Calculated properties

Within r2SCAN+rVV10, FeGeS2 in P-4 is found to have a volume per atom of 20.5 Å³/atom. BaMgO2 in P3121 was studied in DFT (r2SCAN), where its bulk elastic modulus equals 86 GPa. The (010) face of AuCoO2 in Cmmm was studied in DFT (r2SCAN), where its specific surface energy equals 0.10 J/m2. GeMnS3 in C2 was studied in r2SCAN+rVV10, where its crystallographic density D_x equals 3.34 g/cm³, its formation energy with respect to competing phases equals 113 meV per atom and its E_coh equals 3.93 eV/atom. 1T-tin diselenide in P-3m1 was studied in r2SCAN+rVV10, where its formation energy equals -0.44 eV/atom. Measurements on it find a formation enthalpy of -125 kJ/mol (298 K). Within r2SCAN+rVV10, potassium yttrium pyrophosphate in P21/c is found to have a crystallographic density D_x of 3.00 g/cm³, a formation energy with respect to competing phases of 26 meV per atom and an E_coh of 5.87 eV/atom. Within DFT (r2SCAN), MnRe in P-6m2 (ISPIN = 1) is found to have a crystallographic density D_x of 15.62 g/cm³, an E_coh of 5.02 eV/atom and a Fermi-level density of states of 1.146 per eV per atom. Within DFT (r2SCAN), Ga3Si4Sr2 in Cmc21 is found to have a formation energy of -0.30 eV/atom. Within PET-MAD, harmonic, on a structure that the potential relaxed and DFT didn't, AlCu2O4Sc in P3 is found to have a lowest Γ-point optical phonon frequency from a machine-learned potential (negative if imaginary) of 17 1/cm, a highest Γ-point phonon frequency without LO-TO splitting (machine-learning potential) of 833 1/cm, a lowest phonon frequency at cell-doubling wavevectors from a machine-learning potential (negative if imaginary) of 8 1/cm, a most negative phonon frequency (MLIP, 0 if no imaginary modes) of 0 1/cm, a highest phonon frequency from a machine-learned interatomic potential of 833 1/cm and an average vibrational frequency calculated with a machine-learned force field of 370 1/cm. The (103) face of B2Ir11RhSc2Sn2 in P4mm was studied in DFT (r2SCAN), where its specific surface energy equals 2.31 J/m2. Within r2SCAN+rVV10, Bi2MoO5 in Pca21 is found to have a crystallographic density D_x of 8.40 g/cm³, a formation energy with respect to competing phases of 70 meV per atom, an E_coh of 4.82 eV/atom and a Fermi-level density of states of 0.14 per eV per atom. Within r2SCAN+rVV10, the (10-1) face of C5H5N3S3 in C2/c is found to have an ionization energy of 5.36 eV. Within DFT (r2SCAN), Ba3MoOSe4 in P-1 is found to have a largest local moment of 0.17 μB, a saturation magnetic polarisation J_s of 0.00 T, an absolute value of the spin polarization at E_F of 0.00 % and a FM stabilisation energy against the most favourable competing order of -21 meV per magnetic atom. Co2Hf2NbN5 in P21/m was studied in DFT (r2SCAN), where its magnetization M equals 0.00 μB/atom. Within r2SCAN+rVV10, AuBiKRb in P21/m is found to have a crystallographic density D_x of 6.09 g/cm³, a formation energy with respect to competing phases of -5 meV per atom and an E_coh of 2.50 eV/atom. CuFeO4Sc in P2/m was studied in r2SCAN+U, where its shear elastic modulus equals 60 GPa and its Young's modulus equals 162 GPa. Within DFT (r2SCAN), TlAgHgTe2 in Pnma is found to have a high-frequency dielectric constant ε_∞ (r2SCAN) of 14.74. Ba3InN4Sc in P-1 was studied in DFT (r2SCAN), where its largest local moment equals 0.23 μB, its saturation magnetic polarisation J_s equals 0.01 T and its absolute value of the spin polarization at E_F equals 0.00 %. Within r2SCAN+U, the (10-1) face of AgB2Fe2Ni3O10 in P21/c is found to have a specific surface energy of 1.10 J/m2. AlCd2LiTe4 in I-4 was studied in hybrid DFT (HSE06), where its theoretical E_g (direct) equals 2.31 eV, its crystallographic density D_x equals 4.94 g/cm³ and its formation energy with respect to competing phases equals 5 meV per atom. indium antimonide in C2/m was studied in r2SCAN+rVV10, where its volume per atom equals 35.4 Å³/atom. As measured, InSb (F-43m) has a volume of 33.85 Å³/atom (diffraction). The (100) face of Hg2Pt in P4/mmm was studied in RPBE, where its adsorption energy of OH calculated with the RPBE functional equals 0.90 eV, its adsorption energy of OOH calculated with the RPBE functional equals 4.21 eV and its OH adsorption energy minus OOH adsorption energy using the RPBE functional equals -3.31 eV. C2CuMnO6 in P21/c was studied in r2SCAN+U, where its theoretical E_g (direct) equals 1.47 eV. Li2C2O4·10H2O in P-1 was studied in r2SCAN+rVV10, where its bulk elastic modulus equals 23 GPa.